crystal	symmetry	case	functional	remark	theoretical energy gap [eV]	experimental value
ScSbV2O8	P2	-	HSE	-	3.6	-
tetragonal LaV$_2$Si$_2$C	P4/mmm, No. 123	-	LAK	-	0.0	-
Zn2PbO4	Cmmm	on the lattice of Zn2SnO4	r²SCAN	-	0.5	-
monoclinic La$_2$Ag$_2$O$_5$	C2/m, No. 12	ε$_{biax}$ = -1.5% in the (100) plane	HSE	-	0.0	-
trigonal BaZrSb$_2$O$_8$	P$\bar{3}$m1, No. 164	-	PBEsol0	-	5.3	-
monoclinic WAlO$_4$	C2/m, No. 12	ε$_{biax}$ = +0.5% in the (010) plane	DD-r²SCANH	-	2.8	-
orthorhombic BaCu$_2$HfS$_4$	I222, No. 23	-	GGA-PBEsol	-	1.2	-
MoAl	P4/mmm	-	HSEsol	-	0.0	-
trigonal ordered AlP$_{0.5}$Sb$_{0.5}$	P3m1, No. 156	-3% [11$\bar{2}$0] uniaxial strain	WC	-	0.2	-
HgZn3Se2Te2	R3m	+2% uniaxial strain along [1-100], other dimensions held	r²SCAN	-	0.0	-
tetragonal BaPbCl$_4$	P4/mmm, No. 123	-	r²SCAN-L	-	3.5	-
trigonal Sc$_3$GaAl$_2$N$_6$	P$\bar{3}$m1, No. 164	in the Sc$_3$InAl$_2$N$_6$ lattice	SCAN0	-	3.2	-
trigonal CrSeTe	P3m1, No. 156	-	optB88-vdW	-	0.0	-
rhombohedral SnB$_2$TiO$_6$	R$\bar{3}$, No. 148	ε$_{biax}$ = +0.8% in the (11$\bar{2}$0) plane	GGA-PBEsol	-	2.0	-
orthorhombic AgNCO	Cmcm, No. 63	-	HSE06+D3	doubtful: it relaxed to a cell whose proportions differ from the given one's by over 8%	3.6	optical gap 4.0 eV (optical)
orthorhombic KAuS$_2$	Pmmm, No. 47	-	HSE	-	1.2	-